Calculated properties

According to PET-OMat-S (machine-learned potential), Cu₂PdSn (F4̄3m) has a volume of 15.3 Å³/atom. At the PBEsol level, HfZr₂NbSi₄ (Pmmm) shows a volume of 16.9 Å³/atom. At the MACE-MPA-0 (machine-learned potential) level, SrTi2GeO6 (P4/mmm) (at 2 GPa) shows a volume of 11.9 Å³/atom. According to PET-MAD-S 1.6 (machine-learned potential), TiNb₃Al₂C₂ (P3m1) (-1.2% biaxial strain in the (0001) plane) has a volume of 14.1 Å³/atom. According to PBEsol, Ti2WMoAl12 (I4/mmm) (at 9 GPa) has a volume of 14.2 Å³/atom. At the PBEsol level, Co2SiO4 (Fd-3m) (+2.4% biaxial strain in the (110) plane) shows a volume of 9.6 Å³/atom. Experiment gives unstrained Co2SiO4 (Pnma) a volume of 10.51 Å³/atom (55 K, diffraction). According to PBEsol, CdZnTeSe (R3m) has a volume of 28.1 Å³/atom. At the PET-OMat-S (machine-learned potential) level, PtNi₃Ge₄ (P4/mmm) (at 10 GPa) shows a volume of 13.0 Å³/atom.